Simulation summary

Crystal; Space group; System; lab value; Theory; Atomic volume [Å³/atom]
RbIn2TiCl6; R3; +1.5% biaxial strain in the (0001) plane; -; DFT (PBEsol); 30.3
Mg4GaPb5; No. 123; -; -; SevenNet-0 (machine-learned potential); 26.5
PdPtGe; P63mc; +2.4% biaxial strain in the (0001) plane; -; r2SCAN meta-GGA; 16.2
Zn4Cu3; No. 139; uniaxial strain ∥ [110]: -1.5%; -; r2SCAN meta-GGA; 12.7
NbMo2O6; No. 136; +1.5% (100) biaxial strain; -; DFT (PBEsol); 11.3
Ta5Mn4Ir; No. 123; uniaxial strain ∥ [110]: +2.4%; -; r2SCAN meta-GGA; 14.6
V2WN3; No. 143; +1% (0001) biaxial strain; -; r2SCAN meta-GGA; 10.0
MgHg2S3; Cc; -; -; SCAN+rVV10; 24.3
NpBi; No. 225; -; -; HSE12s; 32.0
Cd4SnS3Te2; No. 160; -; -; rev-vdW-DF2; 24.1
CaBi2TiO6; R3; at 8 GPa; -; DFT (PBEsol); 12.8
Cs2AuBi; No. 63; -; -; r2SCAN meta-GGA; 44.7
Nb2C; P-3m1; +1% biaxial strain in the (11-20) plane; -; HSE06 hybrid DFT; 14.1
Ca5Pb4Al; No. 123; -; -; HSE06 hybrid DFT; 29.2
CaV3O8; C2/m; -; -; DFT (PBEsol); 13.2
L12 Fe3Ga; -; parallel spins; Fe3Ga (Pm-3m): volume 12.45 Å³/atom (diffraction); DFT (PBEsol); 11.6